DFT results

Formula, Space group, System, Method, Remark, Result, measured
monoclinic Ir1 Mn1 S4, "P21/c, #14", -, r2SCAN, -, rigidity modulus 140 GPa; E 332 GPa, -
cubic Ba12 Ga3 O4, "Im-3, #204", -, r²SCAN+rVV10, -, "average interband ε_2 from 800 to 2500 nm 22.7; volume-normalized absorption cross-section of a small spherical particle in water, averaged over λ = 700–1350 nm 9.9 μm² per μm³; volume-normalized absorption cross-section of a small spherical particle in water, averaged over λ = 400–700 nm 30.0 μm² per μm³", -
monoclinic As1 Be1 P1 Si1, "Cc, #9", -, "strained cells' levels (r²SCAN, without spin-orbit coupling)", -, CBM deformation potential E_def 2.7 eV, -
TiMn, Pm-3m, no spin, r2SCAN, -, D_calc 6.58 g/cm^3; cohesive energy E_c 3.97 eV per atom; DOS at the Fermi level 0.966 per eV per atom, -
triclinic O14 P4 Sr1 V2, "P-1, #2", -, r²SCAN+U, the magnetic order is undecided, maximum local magnetic moment 1.55 μ_B; μ_0M_s 0.18 T; energetic preference for ferromagnetism over the lowest-lying alternative ordering 0.0 meV per magnetic atom, -
Lu2Te3, Fddd, -, r2SCAN, -, formation enthalpy -1.56 eV per atom, -
monoclinic Er2 Ga3 Pd1, "Cm, #8", -, r2SCAN, -, "ρ_ph(300 K) along the best-conducting direction (r2SCAN, SOC-corrected where applicable) 33.68 micro-ohm cm", -
orthorhombic Be1 Cd4 Te5, "Imm2, #44", -, HSE06, -, calculated band gap 1.83 eV, -
L21 Co2FeAl, -, -, r2SCAN, -, formation enthalpy -0.40 eV per atom, "Co2FeAl (alloy, Pm-3m): formation enthalpy -90 kJ/mol (298 K, high-temperature direct synthesis calorimetry)"
tetragonal Bi1 Br1 O2 Sn1, "I4mm, #107", -, ensemble Monte Carlo (on r²SCAN's valleys corrected by HSE06), -, average electron velocity over the first 50 nm at 100 kV/cm 1.13 10⁷ cm/s; electron drift velocity under an applied field of 100 kV/cm 1.21 10⁷ cm/s, -
β-Bi2Ti4O11, -, -, r2SCAN, -, calculated Kane energy at the minimum direct band gap 0.02 eV, -
parkerite-type Rh3Bi2S2, -, -, r²SCAN+rVV10, -, plasma frequency along the a axis 2.95 eV; b-axis plasma energy ħω_p 2.53 eV; plasma frequency along the c axis 2.36 eV; maximum plasma frequency over all directions 2.96 eV, -